Simulation summary

Formula	Symmetry	Case	Theory	Remark	Result	lab value
WO3	Pm-3m	-	DFT-LDA	doubtful: it includes the strain energy of another functional's geometry	ΔE relative to Im-3 0.60 meV/atom	-
TaMoTe4	-	two-dimensional crystal, +1% biaxial strain in its plane	DFT (PBE)	-	density of electronic states g(E) within roughly 0.2 eV on either side of the Fermi level 0.733 states/eV per atom; total energy per atom referenced to zero strain 1.279 meV/atom; avg. in-plane σ2D (tension > 0) 0.692 N/m	-
InAlO3	P6_3/mmc	at 4.5 GPa	GW (G0W0 from PBEsol)	-	theoretical min. direct gap 4.674 eV	-
W2GeSiO8	C2/m	-	DFT (PBE)	-	heat of formation -1.92 eV/atom	-
BN	-	two-dimensional crystal, -1.5% biaxial strain in its plane	DFT-LDA	-	valence band maximum below the vacuum level 6.16 eV	-
MgAuSn	F-43m	on the lattice of MgCuSn	MS2	-	density of electronic states g(E) within roughly 0.2 eV on either side of the Fermi level 0.305 states/eV per atom; average electron speed at the Fermi level 11.04 10⁵ m/s	-
tetragonal SiS2	-	+1.5% biaxial strain in the (001) plane	PBEsol0	-	theoretical min. direct gap 4.563 eV	-
CoCuGeSi	Pmc21	+2.4% uniaxial strain along [010]	AM05	-	density of electronic states g(E) within roughly 0.2 eV on either side of the Fermi level 0.334 states/eV per atom; total energy per atom referenced to zero strain 2.943 meV/atom; uniaxial stress σ (positive in tension) 3.072 GPa	-
Nb3Sn	Pm-3m	-	SevenNet-l3i5 (machine-learned potential)	-	mean atomic volume 19.1 Å^3/atom	Nb3Sn (Pm-3n): volume 18.49 Å³/atom (diffraction)
Pb5HgS6	P-6m2	-	PET-OMat-S (machine-learned potential)	-	heat of formation -0.37 eV/atom	-
SnGeSe2	P4/mmm	-	DFT (PBEsol)	-	heat of formation -0.31 eV/atom	-
CaCN2	R-3m	-1% biaxial strain in the (0001) plane	PBE0@PBE	-	theoretical band gap 5.68 eV	-